First-principles data

formula; system; theory; result; measured
InP (indium phosphide); +1.5% biaxial strain in the (001) plane; PET-MAD-S 1.6 (machine-learned potential); "mean lattice thermal conductivity at 300 K 72.47 W/(m K); lattice thermal conductivity across the c axis at 300 K 73.75 W/(m K); lattice thermal conductivity along the c axis at 300 K 69.91 W/(m K); mean lattice thermal conductivity at 300 K with a single isotope of each element 73.13 W/(m K)"; "unstrained InP (F-43m): thermal conductivity 68 W/(m K) (300 K, handbook value); unstrained InP (cubic, F-43m): thermal conductivity 70 W/(m K); unstrained InP (zincblende, F-43m): thermal conductivity 0.7 W/(cm K) (300 K)"
Nowotny–Juza LiMgAs; -; PET-OMat-S (machine-learned potential); "mean lattice thermal conductivity at 300 K 8.685 W/(m K); mean lattice thermal conductivity at 300 K with a single isotope of each element 8.848 W/(m K)"; -